[PBE0] Li2Si3B2O10 [P3_121]: formation energy = -2.7 eV atom⁻¹
[r2SCAN+D4] zircon-type scandium(III) phosphate: formation energy = -3.2 eV atom⁻¹
[r2SCAN] NbGa3 [I4/mmm]: formation energy = -0.3 eV atom⁻¹
[r2SCAN] Lu7Y2Pd5Cu2 [P4mm]: formation energy = -0.6 eV atom⁻¹
[r2SCAN] KBa4Zn2Al3Bi [Amm2]: formation energy = -0.4 eV atom⁻¹
[PBEsol] RhCdSb [F-43m]: formation energy = -0.2 eV atom⁻¹
[r2SCAN] La2BeN2 [I4/mmm]: formation energy = -1.2 eV atom⁻¹
[r2SCAN] niobium tin carbide MAX phase: formation energy = -0.5 eV atom⁻¹
[r2SCAN] HgF2 [Pnma]: formation energy = -1.6 eV atom⁻¹ [experiment: HgF2 (Fm-3m): formation enthalpy -405 kJ/mol (298 K)]
[PBEsol] Ca2Pt2Al [C2/c]: formation energy = -1.0 eV atom⁻¹
[r2SCAN] cristobalite-type boron orthophosphate: formation energy = -2.5 eV atom⁻¹
[rev-vdW-DF2] magnesium indium telluride [I-42m]: formation energy = -0.5 eV atom⁻¹
[optB86b-vdW] Ba4Bi4I3 [I4/mmm]: formation energy = -1.2 eV atom⁻¹
[r2SCAN+rVV10] LiBeBi [Pnma]: formation energy = -0.1 eV atom⁻¹
[r2SCAN+D4] WMo3Te6Se2 [P-6m2]: formation energy = -0.4 eV atom⁻¹
[r2SCAN+rVV10] BaOsCl6 [R-3m]: formation energy = -1.5 eV atom⁻¹
[r2SCAN+rVV10] CaY2BiPo2 [P-3m1]: formation energy = -1.3 eV atom⁻¹
[r2SCAN] ScRh2Ge2 [I4/mmm]: formation energy = -0.8 eV atom⁻¹
[r2SCAN+rVV10] CaICl2 [P2/m]: formation energy = -2.0 eV atom⁻¹
[r2SCAN] NaOCN [R3m]: formation energy = -1.0 eV atom⁻¹ [experiment: formation enthalpy -405 kJ/mol (298.15 K, critically evaluated thermochemical data)]
[r2SCAN+rVV10] iron gallium telluride [P6_3/mmc]: formation energy = -0.1 eV atom⁻¹
[r2SCAN] AgPbSeI [P3m1]: formation energy = -0.5 eV atom⁻¹
[r2SCAN] BaBiO2Br [I4mm]: formation energy = -2.0 eV atom⁻¹
[r2SCAN] Nd4Cu3Sb4As4 [P-42m]: formation energy = -0.9 eV atom⁻¹
[r2SCAN] MnPtAl2 [I4/mmm]: formation energy = -0.7 eV atom⁻¹
[r2SCAN+rVV10] RbBaBr3 [R3c]: formation energy = -2.2 eV atom⁻¹
[r2SCAN] Ca4HF7 [Pm]: formation energy = -3.8 eV atom⁻¹
[r2SCAN] CsLiThTe3 [Cmcm]: formation energy = -1.5 eV atom⁻¹
[r2SCAN+rVV10] mercury diiodide [I-42d]: formation energy = -0.3 eV atom⁻¹ [experiment: HgI2 (β (yellow, monoclinic)): formation enthalpy -102.9 kJ/mol (298.15 K)]
[optB86b-vdW] AgMgScBr6 [P312]: formation energy = -1.4 eV atom⁻¹
[r2SCAN+rVV10] Tl5S2I [P4/mbm]: formation energy = -0.5 eV atom⁻¹
[r2SCAN] Zr4C3N [Pm-3m]: formation energy = -1.3 eV atom⁻¹